CuBC4N4 (space group #215)
functional: evGW@r2SCAN
theoretical Eg (direct): 6.465 eV

4H-SiC (space group P63mc)
functional: r²SCAN
average volume per atom: 10 Å³ per atom
observed: SiC (R3m): volume 10.33 Å³/atom (diffraction)